DFT-LDA run on Sn2HgPbSe4 (space group Pmmm, No. 47) finished: formation energy = -0.38 eV per atom
r2SCAN-L run on InPd3 (space group Pmmn, No. 59) finished: formation energy = -0.46 eV per atom; vs lab value: InPd3 (I4/mmm): formation enthalpy -212.6 kJ/mol (powder, 320 K, liquid-tin solution calorimetry)
DFT (PBEsol) run on Pt2Ge2TeS (space group P21) finished: formation energy = -0.51 eV per atom
LAK run on Ga4Al2P3As3 (space group P-4m2) (remark: doubtful: it includes the strain energy of another functional's geometry) finished: formation energy = -0.56 eV per atom
MS-PBEl run on In2Ti6P (space group P-62m, No. 189) finished: formation energy = -0.49 eV per atom
AM05 run on Cd3S2Se (space group Pmn21) (remark: doubtful: it includes the strain energy of another functional's geometry) finished: formation energy = -0.58 eV per atom
SCAN run on InPd6V (space group P4/mmm, No. 123) (remark: doubtful: it includes the strain energy of another functional's geometry) finished: formation energy = -0.41 eV per atom
MACE-MPA-0 (machine-learned potential) run on InGeTe (space group R-3m, No. 166) (remark: doubtful: it includes the strain energy of another functional's geometry) finished: formation energy = -0.19 eV per atom
HSE06 hybrid DFT run on PdPtRhSc (space group Pmmm, No. 47) finished: formation energy = -0.96 eV per atom
SCAN run on Nb2CaO6 (space group C2/m, No. 12) (remark: doubtful: it includes the strain energy of another functional's geometry) finished: formation energy = -3.03 eV per atom; vs lab value: Nb2CaO6 (Pbcn): formation enthalpy -2675.2 kJ/mol, or -3.0807 eV/atom (298 K)
optB86b-vdW run on Ti4CdZnO10 (space group Amm2, No. 38) (remark: doubtful: it includes the strain energy of another functional's geometry) finished: formation energy = -2.69 eV per atom
HSE06 hybrid DFT run on Bi2Sr4O (space group I4/mmm, No. 139) finished: formation energy = -1.60 eV per atom
TPSS run on Hf2N2S (space group Immm, No. 71) (remark: doubtful: it includes the strain energy of another functional's geometry) finished: formation energy = -1.76 eV per atom
OFR2 run on MgPt6Al (space group P4/mmm) finished: formation energy = -0.64 eV per atom
DFT (PBEsol) run on Al2Ga2SnAs2Se (space group C2) finished: formation energy = -0.27 eV per atom
LAK run on Ag3CuPd2Sn2 (space group Amm2) (remark: doubtful: it includes the strain energy of another functional's geometry) finished: formation energy = -0.01 eV per atom
DFT-LDA run on NbTaBa3O8 (space group R3m, No. 160) (remark: doubtful: it includes the strain energy of another functional's geometry) finished: formation energy = -3.22 eV per atom
HSE06 hybrid DFT run on AlIn3P2 (space group Ibam, No. 72) finished: formation energy = -0.06 eV per atom
r2SCAN+D3(BJ)-ATM run on AlSbO4 (space group P2/c, No. 13) (remark: doubtful: it includes the strain energy of another functional's geometry) finished: formation energy = -2.34 eV per atom
DFT-LDA run on GaSc5N6 (space group P2/m, No. 10) finished: formation energy = -2.04 eV per atom
rVV10 run on PtHfSe3Te (space group P3m1, No. 156) finished: formation energy = -0.78 eV per atom
DFT (PBEsol) run on Ca2MgIn3Zn4 (space group C222) finished: formation energy = -0.26 eV per atom
vdW-DF-cx run on SnSr2Se3 (space group P-3m1, No. 164) finished: formation energy = -1.68 eV per atom
DFT-LDA run on Fe3Se4 (space group Fd-3m, No. 227) (remark: not the ground state; doubtful: it includes the strain energy of another functional's geometry) finished: formation energy = -0.26 eV per atom; vs lab value: Fe3Se4 (γ): formation enthalpy -212.1 kJ/mol (298.15 K, direct synthesis calorimetry)
HSE06 hybrid DFT run on GaPtFeMn (space group F-43m, No. 216) (remark: doubtful) finished: formation energy = -0.32 eV per atom
rVV10 run on As4Se7 (space group P-1) finished: formation energy = 0.05 eV per atom
HSE06 hybrid DFT run on Nb3Ti3C4Si2 (space group P3m1, No. 156) (remark: doubtful: it includes the strain energy of another functional's geometry) finished: formation energy = -0.84 eV per atom
HSE06 hybrid DFT run on AlZnAuSc (space group F-43m, No. 216) finished: formation energy = -0.57 eV per atom
SCAN run on Pb4SSe2Te (space group P2/m, No. 10) (remark: doubtful: it includes the strain energy of another functional's geometry) finished: formation energy = -0.53 eV per atom
r2SCAN+D3(BJ)-ATM run on CIn4Cl6O (space group R3m) finished: formation energy = -0.94 eV per atom
MACE-MPA-0 (machine-learned potential) run on VNb5 (space group Cmmm, No. 65) finished: formation energy = 0.02 eV per atom
r2SCAN+D3(BJ)-ATM run on ThCd2S4 (space group Cmmm, No. 65) finished: formation energy = -1.34 eV per atom